| Formula | Symmetry | System | Theory | Remark | Maximum zone-center phonon frequency (no LO-TO splitting) [cm⁻¹] | experiment |
|---|---|---|---|---|---|---|
| Al3AsGaSb3 | Pmm2 | -1.5% biaxial strain in the (100) plane | SevenNet-l3i5 (machine-learned potential) | without LO-TO splitting | 312 | - |
| ClH2I3Lu2 | P3m1 | - | PET-OMat-S+D3(BJ) (machine-learned potential) | without LO-TO splitting | 1034 | - |
| GeO5Sc2 | Cmc21 | on the lattice of Sc2SiO5 | DFT-r2SCAN | without LO-TO splitting | 920 | - |
| Al4AsB2Sb5 | P3m1 | - | PET-OMAD-S (machine-learned potential) | without LO-TO splitting | 544 | - |
| Hf4RuCo | I422 | - | DFT-PBEsol | without LO-TO splitting | 250 | - |
| layered LiNbO2 | - | +2% biaxial strain in the (10-10) plane, other dimensions held | DFT-r2SCAN | without LO-TO splitting | 694 | - |
| In2SSc2 | R-3m | -1.5% uniaxial strain along [11-20], other dimensions held | PET-MAD-S 1.6 (machine-learned potential) | without LO-TO splitting | 361 | - |
| AlO4V | F-43m | at 6 GPa | DFT-PBEsol | without LO-TO splitting | 1118 | - |
| K2PbTe4Zr | P2/m | - | SevenNet-0 (machine-learned potential) | without LO-TO splitting | 140 | - |
| Ba2H4Pt | I4/mmm | - | DFT-r2SCAN | without LO-TO splitting | 2027 | - |
| CuIn2PSe2 | I-4m2 | - | DFT-r2SCAN | without LO-TO splitting | 315 | - |
| Ga2In3Rh | Immm | - | DFT-r2SCAN | without LO-TO splitting | 189 | - |
| Ca3CoC4 | C2/m | +1% biaxial strain in the (100) plane, other dimensions held | DFT-PBEsol | without LO-TO splitting | 1618 | - |
| F | Cmce | at 2 GPa | DFT (LDA) | without LO-TO splitting | 952 | - |
| Cs6OTe2 | Fm-3m | - | DFT-PBEsol | without LO-TO splitting | 245 | - |
| ordered AlP0.25As0.75 | Amm2 | at 6 GPa | DFT-PBEsol | without LO-TO splitting | 442 | - |
| Ag2LiMg4 | R-3m | - | DFT-PBEsol | without LO-TO splitting | 348 | - |
| EuGe2 | I4/mmm | - | DFT-PBEsol | without LO-TO splitting | 236 | - |
| In4GaAsP4 | Imm2 | - | DFT-PBEsol | without LO-TO splitting | 336 | - |
| HfVInN | P-3m1 | - | MACE-MPA-0 (machine-learned potential) | without LO-TO splitting | 358 | - |
| Hf3NTa | Pm-3m | - | DFT-PBEsol | without LO-TO splitting | 545 | - |
| F6NbZn | P312 | - | DFT-r2SCAN | doubtful: a missing or small moment may come from starting with too little spin, or none; without LO-TO splitting | 615 | - |
| Ag2CaSiTe4 | I-42m | - | PET-OMat-S+D3(BJ) (machine-learned potential) | doubtful: it relaxed to a cell whose proportions differ from the given one's by over 8%; without LO-TO splitting | 348 | - |
| delafossite CoO2Pd | - | +1% uniaxial strain along [0001] | DFT-PBEsol | without LO-TO splitting | 669 | unstrained CoO2Pd (delafossite, R-3m): highest zone-centre phonon 730 cm⁻¹ (single crystal) |
| MgSSc2SeTe2 | P1 | on the lattice of MgIn2SeSTe2 | DFT-PBEsol | without LO-TO splitting | 335 | - |
| TiTaO4 | I41md | - | SevenNet-l3i5 (machine-learned potential) | without LO-TO splitting | 692 | - |
| Au5Sn | R32 | -0.75% uniaxial strain along [0001] | CHGNet 0.3.0 (machine-learned potential) | without LO-TO splitting | 60 | - |
| IrNb2Pt5 | I4/mmm | -2% uniaxial strain along [100] | DFT-HSE06 | without LO-TO splitting | 188 | - |
| PtTi2V2 | I4/mmm | - | DFT-PBEsol | without LO-TO splitting | 309 | - |
| C5Si3Ta2 | P3m1 | - | DFT-HSE06 | without LO-TO splitting | 834 | - |
| AgZn2Ga | R3m | +3.38% shear strain between [1-100] and [11-20] | DFT-r2SCAN | without LO-TO splitting | 205 | - |
| RbLi2SbBr6 | R-3 | +1.6% biaxial strain in the (0001) plane, other dimensions held | DFT-PBEsol | without LO-TO splitting | 258 | - |